1. TiRh5Ga4 in P4/mmm, (1 1 0) surface, 4.2 Å slab: PBEsol work function 4.69 eV
2. SrMnNiGe2 in I-4m2: PBEsol formation energy -0.42 eV per atom
3. Fe4Al3Ge in P4/mmm, Ga substituting for Al (site 2 of 2), 1 in 12: PBEsol density of states within about 0.4 eV of the Fermi level 1.015 states/eV per atom, spin polarisation near the Fermi level -41.26 %, largest spin moment on one atom 0.719 μB
4. Ba3YSb2O9 in P-3m1, neutral Ba vacancy (site 1 of 2), 30-atom supercell, elemental reference states: r²SCAN (remark: doubtful) formation energy 5.13 eV
5. Pd2In3 in P-3m1: LDA (remark: doubtful) density of states within about 0.4 eV of the Fermi level 0.332 states/eV per atom
6. CaCd2TeO6 in R3: PBEsol hole mass (harmonic mean over directions) 3.373 m_e, shear modulus (Hill average) 54.51 GPa, Young's modulus (Hill average) 142.6 GPa, elastic constant C11 226.8 GPa, elastic constant C12 113.6 GPa, elastic constant C13 81.24 GPa
7. Au2Cu3 in Immm, (001) surface, 14.6 Å film: r²SCAN (remark: doubtful) work function 4.83 eV
8. SrPt2ZnGe in I-4m2, (1 0 0) surface, 10.8 Å slab: r²SCAN work function 3.85 eV
9. Sr3As2 in Immm: r²SCAN calculated smallest direct gap 0.524 eV
10. Ni3AuSn6 in R-3m, (11-20) surface, 4.3 Å slab: r²SCAN surface energy 0.81 J/m²
11. Mg4Pd3Cu in C2/m: EAM (force field) volume 17.8 Å³ per atom
12. Ir3Rh2 in I4/mmm, neutral Ir vacancy (next to 4 Ir and 8 Rh), 25 atoms per supercell: optB88-vdW density of states within about 0.4 eV of the Fermi level 1.091 states/eV per atom
13. CuInSnSe4 in Imma: mBEEF (remark: doubtful: it includes the strain energy of another functional's geometry) formation energy -0.37 eV per atom
14. Ba2BiNbO6 in C2/m, Sb replacing Bi, substitution level 1/4: HSE06 calculated widest gap near the Fermi level 3.282 eV, calculated gap between filled and empty levels 3.282 eV; vs measured: Ba2BiNbO6 (double perovskite, R-3): band gap = 2.8 eV (film, 300 K, UV-vis-NIR absorption)
15. AgNi5Te8 in I-4m2, neutral Ni vacancy (6-fold site), 28-atom supercell, elemental reference states: optB86b-vdW (remark: doubtful: it includes the strain energy of another functional's geometry) formation energy 1.21 eV
16. wurtzite CdTe in P63mc, neutral H interstitial, 36-atom cell, Te-rich: PET-OMat-S+D3(BJ) (machine-learned potential) formation energy 1.35 eV
17. Ta4NbPt in Amm2: PBEsol formation energy -0.24 eV per atom
18. SrMgZn2 in R-3m: MACE-MPA-0 (machine-learned potential) (remark: without LO-TO splitting) highest zone-center phonon 241 cm⁻¹
19. LaSc2O4 in I41/amd, Lu replacing Sc, substitution level 1/8: HSE06 (remark: doubtful: the cells may differ in a second way, such as a distortion that only some of them made, so their differences needn't come from the stated change) density of states within about 0.4 eV of the Fermi level 0.208 states/eV per atom
20. NiAgCu2Al6 in Cm, neutral antisite Ag on the Al sublattice (site 3 of 6), 30-atom supercell, elemental reference states: optB88-vdW (remark: doubtful: it includes the strain energy of another functional's geometry) formation energy 0.21 eV
21. LaNiO3 in R-3c, Rh substituting for Ni, 25% Rh: LDA+U density of states within about 0.4 eV of the Fermi level 0.417 states/eV per atom, spin polarisation near the Fermi level 10.43 %, net spin moment of the cell 4.389 μB, largest spin moment on one atom 1.618 μB
22. MgHf4N5 in I4/m: HSE06 density of states within about 0.4 eV of the Fermi level 0.171 states/eV per atom
23. AuCu5Sn6 in P-31m: r²SCAN volume 19.4 Å³ per atom
24. K2Li2ThS4 in C2/m, (010) surface, 8.2 Å film: PBEsol surface energy 0.77 J/m²
25. Ba3Ir4Ge4 in I-42m, Co substituting for Ir, 1 in 12: HSE06 substitution energy 1.60 eV
26. TiRu2FeC in C2/m: PET-OMat-S (machine-learned potential) volume 12.2 Å³ per atom
27. MoNi2Zn, (110) surface slab, ≈7 Å thick, Mo → Cr substitution at the outermost Mo sites: BEEF-vdW work function 4.67 eV
28. Ta2W3Mo2 in C2/m: r²SCAN lattice constant a 4.547 Å, lattice constant b 3.184 Å, lattice constant c 15.95 Å
29. Sr3Ga2Al2 in C2/m, Cd substituting for Al, 1 in 8: r²SCAN lattice constant a 12.06 Å, lattice constant b 4.504 Å, lattice constant c 8.577 Å, mean distance from the doped site to its 3 nearest neighbours 2.705 Å, change in volume per atom 0.763 %
30. CoCuAl2 in Cmme: EAM (force field) (remark: doubtful: it relaxed to a cell whose proportions differ from the given one's by over 8%) bulk modulus 93 GPa
31. TaMo5Ir6 in Pmm2: MS1 density of states within about 0.4 eV of the Fermi level 0.596 states/eV per atom
32. LaZnAl in C2/m: r²SCAN formation energy -0.48 eV per atom